Calculated properties

crystal	symmetry	case	measured	method	remark	result
In<sub>4</sub>Cu	C2/m, No. 12	at 1.5 GPa	-	DFT (PBEsol)	-	a-axis lattice constant 5.889 angstrom; b lattice parameter 3.179 angstrom; lattice constant c 11.96 angstrom; mass density 7.984 g/cm³; ⟨d<sub>NN</sub>⟩ 2.849 angstrom; shortest Cu–neighbor distance in the first coordination shell 2.680 angstrom
Ge<sub>2</sub>SbAuTe<sub>5</sub>	P3m1, No. 156	+2% biaxial strain in the (0001) plane	-	PET-OMat-S (machine-learned potential)	-	strain-induced change in total energy 3.422 meV atom⁻¹; mean in-plane stress (negative in compression) 0.991 GPa
Heusler MnRu2Si	Fm-3m	+3% biaxial strain in the (001) plane	-	RPBE	-	net spin moment 0.8 μ_B/atom
RuHgP<sub>2</sub>	R3m, No. 160	at 6 GPa	-	r2SCAN meta-GGA	-	dilatation ΔV/V -5.247 %
α-SnSe	Pnma	+1.5% uniaxial strain along [010]	unstrained SnSe (orthorhombic, Pnma): hole mass 0.15 m_e (density-of-states)	LDA (VWN)	doubtful	hole conductivity effective mass (directional harmonic mean) 0.245 m_e
cubic BaTiO3	Pm-3m	+1% biaxial strain in the (001) plane	-	MACE-MPA-0 (machine-learned potential)	-	strain-induced change in total energy 2.420 meV atom⁻¹; mean in-plane stress (negative in compression) 2.896 GPa
InPS<sub>2</sub>Te<sub>2</sub>	C2, No. 5	-	-	PBE+D3(BJ)	doubtful: the gap is so narrow that the bands may be inverted	electron band mass 0.36 m_e
NbMo2S3Se3	P3m1	+0.75% biaxial strain in the (0001) plane	-	r2SCAN+D3(BJ)	-	average volume per atom 20 Å³/atom
Fe<sub>4</sub>LuB<sub>3</sub>O<sub>10</sub>	Cm, No. 8	-	-	PBE+U	-	enthalpy of formation -2.5 eV per atom
ZnLiCsF<sub>4</sub>	P4/mmm, No. 123	-	-	DFT (PBE)	-	average volume per atom 17 Å³/atom
Sn<sub>2</sub>In<sub>2</sub>Au	Aea2, No. 41	+4.5% biaxial strain in the (001) plane, other dimensions held	-	r2SCAN meta-GGA	-	computed bandgap 0.0 eV
AlSrLiF<sub>6</sub>	P312, No. 149	on the lattice of LiCaAlF6	-	DFT (PBEsol)	-	⟨d<sub>NN</sub>⟩ 1.876 angstrom; ⟨d<sub>NN</sub>⟩ (Sr site, 6-fold coordination) 2.346 angstrom
VBiO<sub>4</sub>	Cmmm, No. 65	-	VBiO4 (Pbcn): volume 13.46 Å³/atom (diffraction)	DFT (PBEsol)	-	average volume per atom 13 Å³/atom
CdMnO<sub>2</sub>	P4/mmm, No. 123	on the lattice of MgCdO2	-	SCAN	-	near-Fermi-level density of states (DOS, window half-width ≈ 0.2 eV) 0.052 states/eV per atom; DOS spin polarization near E<sub>F</sub> 87.69 %; maximum local spin moment 4.570 Bohr magnetons
Al<sub>2</sub>CuRu	Cmmm, No. 65	-	-	DFT-LDA	-	enthalpy of formation -0.3 eV per atom
AlBNP	P3m1, No. 156	+2% biaxial strain in the (0001) plane	-	DFT-LDA	-	lowest zone-center optical phonon frequency (negative if imaginary) 181.8 cm-1
Sn<sub>2</sub>NiCu<sub>2</sub>Ag<sub>3</sub>	Pmm2, No. 25	-	-	r2SCAN meta-GGA	-	near-Fermi-level density of states (DOS, window half-width ≈ 0.2 eV) 0.337 states/eV per atom
CsAu3O2	P-3m1	-2.25% biaxial strain in the (10-10) plane	-	DFT-LDA	-	computed minimum direct energy gap 1.776 eV
wurtzite CdS	-	+2% uniaxial strain along [11-20], other dimensions held	-	Stillinger-Weber (force field)	-	strain-induced change in total energy 3.573 meV atom⁻¹; longitudinal stress in uniaxial tension (+) or compression (−) 2.281 GPa
Zn<sub>2</sub>Ta	Fd-3m, No. 227	-	-	DFT-LDA	-	density of states at the Fermi energy 0.389 states/eV per atom
TiHfPbCaO<sub>6</sub>	Pm, No. 6	at 6 GPa	-	DFT (PBEsol)	doubtful: the cells may differ in a second way, such as a distortion that only some of them made, so their differences needn't come from the stated change	average volume per atom 12 Å³/atom
Bi2RuAlO6	Fm-3m	-	-	PET-OMat-S (machine-learned potential)	-	average volume per atom 12 Å³/atom
PbHfSr<sub>2</sub>O<sub>6</sub>	Fm-3m, No. 225	-	-	mBJ	-	electron band mass 0.43 m_e
InGaAl2N4	P3m1	-1% biaxial strain in the (11-20) plane	-	HSE06@PBE	-	computed minimum direct energy gap 2.091 eV